DFT results

[PBE] KLaSn2O6 in #38, ε_biax = -1% in the (010) plane: lattice constant a = 8.184 Å, b lattice parameter = 5.836 Å, c = 5.737 Å, ρ_calc = 6.198 g/cm3, average nearest-neighbor distance ⟨dNN⟩ = 2.197 Å, shortest bond length from K to its first coordination sphere = 2.868 Å
[PBE] ordered NbAs0.25P0.75 in #5, ε_biax = +1% in the (001) plane: lattice constant a = 4.824 Å, b lattice parameter = 11.61 Å, c = 4.757 Å, ρ_calc = 6.724 g/cm3, average nearest-neighbor distance ⟨dNN⟩ = 2.553 Å, shortest bond length from Nb to its first coordination sphere = 2.541 Å
[PBEsol] monostrontium ruthenate (SrRuO3) in #74: lattice constant a = 5.487 Å, b lattice parameter = 7.777 Å, c = 5.589 Å, ρ_calc = 6.593 g/cm3, average nearest-neighbor distance ⟨dNN⟩ = 2.073 Å, shortest bond length from Sr to its first coordination sphere = 2.448 Å; vs expt.: SrRuO3 (orthorhombic, Pnma): density = 6.484 g/cm³
[rev-vdW-DF2] ferrous selenide (FeSe) in #67: lattice constant a = 5.086 Å, b lattice parameter = 5.179 Å, c = 5.569 Å, ρ_calc = 6.104 g/cm3, average nearest-neighbor distance ⟨dNN⟩ = 2.331 Å, shortest bond length from Fe to its first coordination sphere = 2.331 Å; vs expt.: a = 5.309, b = 5.331, c = 5.487 Å (50 K, neutron powder diffraction, on the paper's own axes); FeSe (P4/nmm): density = 6.7 g/cm³ (300 K)
[PBEsol] Sc2AlGaO6 in #8, at a pressure of 12 GPa: lattice constant a = 11.28 Å, b lattice parameter = 2.986 Å, c = 6.287 Å, ρ_calc = 4.613 g/cm3, average nearest-neighbor distance ⟨dNN⟩ = 1.891 Å, shortest bond length from Sc to its first coordination sphere = 1.904 Å
[PBEsol] Si2GeO6 in #21, ε_biax = +1.5% in the (001) plane: lattice constant a = 5.220 Å, b lattice parameter = 9.183 Å, c = 5.562 Å, ρ_calc = 2.800 g/cm3, average nearest-neighbor distance ⟨dNN⟩ = 1.634 Å, shortest bond length from Ge to its first coordination sphere = 1.734 Å
[PBE] ordered GaP0.5Sb0.5 in #160: lattice constant a = 4.149 Å, c = 40.70 Å, ρ_calc = 4.797 g/cm3, average nearest-neighbor distance ⟨dNN⟩ = 2.481 Å, shortest bond length from Ga to its first coordination sphere = 2.374 Å, longest Ga–neighbour distance in the first coordination sphere = 2.693 Å
[PBE] TiVO4 in #26, ε_biax = +1% in the (001) plane: lattice constant a = 3.847 Å, b lattice parameter = 8.884 Å, c = 5.873 Å, ρ_calc = 2.694 g/cm3, average nearest-neighbor distance ⟨dNN⟩ = 1.837 Å, shortest bond length from O to its first coordination sphere = 1.765 Å
[r2SCAN] CsMnI3 in P63/mmc, +3% biaxial strain in the (0001) plane: lattice constant a = 8.534 Å, c = 6.894 Å, ρ_calc = 4.342 g/cm3, average nearest-neighbor distance ⟨dNN⟩ = 3.188 Å, shortest bond length from Mn to its first coordination sphere = 2.918 Å, longest Mn–neighbour distance in the first coordination sphere = 2.918 Å; vs expt.: unstrained CsMnI3 (P63/mmc): a = 8.18, c = 6.95 Å (single crystal, X-ray diffraction)
[PBEsol] In4Ga3As7 in #160: lattice constant a = 4.176 Å, c = 71.84 Å, ρ_calc = 5.478 g/cm3, average nearest-neighbor distance ⟨dNN⟩ = 2.524 Å, shortest bond length from As to its first coordination sphere = 2.449 Å, longest As–neighbour distance in the first coordination sphere = 2.635 Å
[r2SCAN] ordered Zr0.5Ti0.5Sn in #31: lattice constant a = 4.238 Å, b lattice parameter = 7.267 Å, c = 5.613 Å, ρ_calc = 7.233 g/cm3, average nearest-neighbor distance ⟨dNN⟩ = 2.821 Å, shortest bond length from Zr to its first coordination sphere = 2.877 Å
[PBEsol] Ba2SnTiO6 in #225, at a pressure of 3 GPa (remark: doubtful): lattice constant a = 8.070 Å
[PBEsol] CoNbO4 in #65: lattice constant a = 6.331 Å, b lattice parameter = 6.404 Å, c = 2.971 Å, ρ_calc = 5.952 g/cm3, average nearest-neighbor distance ⟨dNN⟩ = 1.907 Å, shortest bond length from Co to its first coordination sphere = 1.887 Å
[r2SCAN] B6N5P in #8, ε_biax = -2% in the (010) plane: lattice constant a = 9.791 Å, b lattice parameter = 2.670 Å, c = 6.292 Å, ρ_calc = 3.487 g/cm3, average nearest-neighbor distance ⟨dNN⟩ = 1.578 Å, shortest bond length from P to its first coordination sphere = 1.775 Å
[PBE+U] Ag2Ti7Mn2O19 in #12: lattice constant a = 12.15 Å, b lattice parameter = 3.834 Å, c = 15.85 Å, ∠(a, c) of the conventional cell = 102.9 deg
[PBE] Pb2SbTaO6 in #123, at a pressure of 8 GPa: lattice constant a = 4.096 Å, c = 8.256 Å, ρ_calc = 9.747 g/cm3, average nearest-neighbor distance ⟨dNN⟩ = 2.191 Å